[HSE06 hybrid DFT] ordered Mg0.25Cd0.5Hg0.25Te, (11-20) thin film, about 9 Å thick, with Se for the outermost Te: computed smallest direct gap = 1.889 eV
[r2SCAN meta-GGA] ZrRuAl(100) surface in Cmcm, 4.1 Å film: computed band gap = 0.00 eV
[r2SCAN-L] Ti6MnP2 in P31m, Hf_Ti defect (12-fold site), 1 in 18 (remark: doubtful: the cells may differ in a second way, such as a distortion that only some of them made, so their differences needn't come from the stated change): D(E) averaged from about 0.4 eV below to about 0.4 eV above E_F = 0.875 states/eV per atom
[r2SCAN meta-GGA] Fe2Pt2PdNi(010) surface in Cm, 7.6 Å film: D(E) averaged from about 0.2 eV below to about 0.2 eV above E_F = 0.724 states/eV per atom, spin polarisation near the Fermi level = -68.45 %, largest local magnetic moment (spin contribution) = 3.515 Bohr magnetons
[SCAN] Mn4As6S3 in R3m, Si_As defect (site 2 of 4), 1 in 12: D(E) averaged from about 0.4 eV below to about 0.4 eV above E_F = 0.437 states/eV per atom
[r2SCAN meta-GGA] ordered Mg0.25Zn0.75S0.5Se0.5 in R3m, V_S^{0} defect (next to 4 Zn), 32-atom cell: average nearest-neighbor outward relaxation at the defect site = -0.073 Å, maximum host-atom displacement Δr_max = 0.676 Å
[r2SCAN meta-GGA] CsRbTlBi in Imm2: heat of formation = -0.41 eV/atom
[HSE06 hybrid DFT] B4P3Sb in Amm2, Sb_i^{0} defect, 64-atom cell: cell spin magnetic moment = 0.999 Bohr magnetons, largest local magnetic moment (spin contribution) = 0.192 Bohr magnetons
[DFT-LDA] Ti2RuFe2IrGa2 in P-4m2: D(E) averaged from about 0.4 eV below to about 0.4 eV above E_F = 0.834 states/eV per atom, spin polarisation near the Fermi level = -8.34 %, largest local magnetic moment (spin contribution) = 0.141 Bohr magnetons
[WC] BaMgCuAs2 in I-4m2, (100) surface, 4.2 Å film: D(E) averaged from about 0.2 eV below to about 0.2 eV above E_F = 0.785 states/eV per atom
[DFT (PBEsol)] RhGe4 in P3_121, In_Ge defect (site 1 of 3), 1 in 24: D(E) averaged from about 0.4 eV below to about 0.4 eV above E_F = 0.285 states/eV per atom
[r2SCAN meta-GGA] SrPd12 in Immm, N_i^{0} defect, 26-atom cell: D(E) averaged from about 0.4 eV below to about 0.4 eV above E_F = 1.207 states/eV per atom
[DFT (PBEsol)] NpIrSn in P-62m, Bi_Sn defect, 1 in 9: D(E) averaged from about 0.4 eV below to about 0.4 eV above E_F = 2.125 states/eV per atom, spin polarisation near the Fermi level = 84.09 %, cell spin magnetic moment = 30.73 Bohr magnetons, largest local magnetic moment (spin contribution) = 3.320 Bohr magnetons
[HSE06 hybrid DFT] Ca3Sc2HfAs6(010) surface in C2/m, 5.9 Å film (remark: doubtful: this k-mesh is coarse for a metal): workfunction = 4.06 eV
[EV93] infinite-layer CaFeO2 in P4/mmm: D(E) averaged from about 0.4 eV below to about 0.4 eV above E_F = 0.655 states/eV per atom, spin polarisation near the Fermi level = -99.75 %, largest local magnetic moment (spin contribution) = 3.618 Bohr magnetons
[r2SCAN meta-GGA] GaSF, Sn_Ga defect in a sheet, 1 in 12: cell spin magnetic moment = 1 Bohr magnetons, largest local magnetic moment (spin contribution) = 0.174 Bohr magnetons
[r2SCAN+D3(BJ)] CdZn2Se3 in P21/m, sheet, 2 layers: ionization potential = 6.15 eV
[r2SCAN+SOC] EuMg2H6 in P4/mmm, Co_Mg defect, 1 in 8: cell spin magnetic moment = 28.91 Bohr magnetons, largest local magnetic moment (spin contribution) = 6.470 Bohr magnetons, maximum absolute local orbital moment = 0.265 Bohr magnetons
[r2SCAN meta-GGA] In5AlN5As in P3m1, Si_Al defect, 1 in 4: lattice parameter a = 3.648 Å, lattice constant c = 17.63 Å, mean distance between the dopant and its 4 nearest neighbours = 1.764 Å, change in cell volume per atom = 3.344 %
[vdW-DF] CuGa2AsSe2(010) surface in Cmc2_1, 3.4 Å film: computed smallest direct gap = 1.672 eV
[r2SCAN meta-GGA] LiFeW2O8 in C2/c, V_O^{0} defect (site 3 of 4), 48-atom cell (remark: not the ground state): computed maximum gap around the Fermi energy = 1.219 eV, computed energy gap between occupied and unoccupied states = 0.000 eV
[DFT (PBEsol)] NpAsS in P4/nmm, (100) surface, 7.6 Å film: D(E) averaged from about 0.2 eV below to about 0.2 eV above E_F = 2.003 states/eV per atom, spin polarisation near the Fermi level = 88.38 %, largest local magnetic moment (spin contribution) = 3.360 Bohr magnetons
[PET-MAD-S 1.6 (machine-learned potential)] CaMgSe2 in Amm2: G_VRH = 11.39 GPa, VRH Young's modulus = 31.50 GPa, Γ-point frequency of the computational cell's topmost phonon branch = 303.1 1/cm, ν_H = 0.383, longitudinal acoustic velocity (polycrystalline average) = 4.284 km s⁻¹, polycrystalline transverse sound velocity = 1.865 km s⁻¹
[r2SCAN meta-GGA] SnGe7C2 in I-4m2, neutral Ge-on-C antisite, 50-atom cell: average nearest-neighbor outward relaxation at the defect site = 0.371 Å, maximum host-atom displacement Δr_max = 0.441 Å
[DFT (PBEsol)] MgY2Zn3 in P-3m1, La substituting for Y (site 3 of 3), 1 in 12: D(E) averaged from about 0.4 eV below to about 0.4 eV above E_F = 0.527 states/eV per atom
[r2SCAN meta-GGA] MgScNi(110) surface in P4/mmm, 9.0 Å film: workfunction = 3.62 eV
[r2SCAN+D3(BJ)] ZrBrCl in R3m, freestanding sheet, 1 layer: average nearest-neighbor distance = 2.655 Å, distance between the outermost atomic planes = 3.542 Å, lattice parameter a = 3.468 Å
[r2SCAN+rVV10] WAlO4 in C2/m: volume = 9.8 Å3/atom [experiment: volume 9.78 Å³/atom (diffraction)]
[r2SCAN+D3(BJ)-ATM] SrPO3F in P21/c, (001) surface, 10.3 Å film: EA = 1.39 eV
[r2SCAN meta-GGA] BaSeAs2O8 in C2/m: G_VRH = 33.69 GPa, VRH Young's modulus = 84.32 GPa, ν_H = 0.251, longitudinal acoustic velocity (polycrystalline average) = 4.711 km s⁻¹, polycrystalline transverse sound velocity = 2.715 km s⁻¹, θ_D from elastic constants = 364.2 K
[rVV10] La2HfO5 in Cmcm, Zr_La defect, 1 in 8: computed maximum gap around the Fermi energy = 3.044 eV, computed energy gap between occupied and unoccupied states = 0.000 eV
[MEAM (force field)] CoNi4Al5 in C2/m (remark: doubtful: it relaxed to a cell whose proportions differ from the given one's by over 8%): bulk elastic modulus = 157 GPa